Computed values

Crystal, Space group, Case, Functional, Remark, Result, experiment
orthorhombic ordered Hf₃Te₀.₅Se₁.₅, Amm2, +0.5% biaxial strain in the (001) plane, optB88-vdW, -, DOS near E_F (about ±0.2 eV) 0.367 states/eV per atom, -
O1-NiO₂, P-3m1, -1.6% uniaxial strain along [1-100], HSE06+D3, -, lowest optical phonon frequency at Γ (imaginary shown as negative) 575.1 cm⁻¹, -
Be2HgSSe2, Cmc21, -, r2SCAN, -, conduction-band effective mass 0.28 mₑ, -
CaF2, P42/mnm, -, PBEsol, -, "lowest optical phonon frequency at Γ (imaginary shown as negative) 41.37 cm⁻¹; average lattice thermal conductivity at 300 K 7.925 W/m-K; 300 K lattice thermal conductivity (LTC) transverse to the c axis 6.548 W/m-K; lattice thermal conductivity in the c direction at 300 K 10.68 W/m-K; mean phonon thermal conductivity κ_ph at 300 K, excluding phonon-isotope scattering 7.951 W/m-K", "CaF2 (Fm-3m): thermal conductivity = 9.5 W/(m K) (298 K), thermal conductivity = 10 W/(m K) (295 K)"
tetragonal WNb₂Si₂, P4/mbm, -, PET-MAD-S 1.6 (machine-learned potential), -, lowest optical phonon frequency at Γ (imaginary shown as negative) 104.8 cm⁻¹, -
K2C4N4IBr, C2/m, -, PBEsol, -, θ_D from elastic constants 138.7 K, -
monoclinic TiTa₂Nb₂, C2/m, -, PBEsol, -, E_form 0.0 eV per atom, -
tetragonal Nb₂Fe, I4/mcm, -, LDA, -, lowest optical phonon frequency at Γ (imaginary shown as negative) 114.6 cm⁻¹, -
rhombohedral Hf₂Mn₃Ir, R-3m, -3% biaxial strain in the (11-20) plane, AM05, not the ground state, DOS near E_F (about ±0.2 eV) 0.915 states/eV per atom; DOS spin polarization near E_F 19.32 %; largest on-site spin moment 1.828 μ_B, -
rhombohedral MgHg₃S₂Te₂, R3m, -, vdW-DF2, without LO-TO splitting, ω_max(Γ) 242 cm⁻¹, -
cubic ordered Ga₀.₇₅Al₀.₂₅Sb, P-43m, at 4 GPa, PET-OMAD-S (machine-learned potential), -, V/N 27 Å3/atom, -
SrO, P63/mmc, started as P63/mmc, QSGW, -, computed bandgap 5.6 eV, SrO (Fm-3m): band gap = 5.8 eV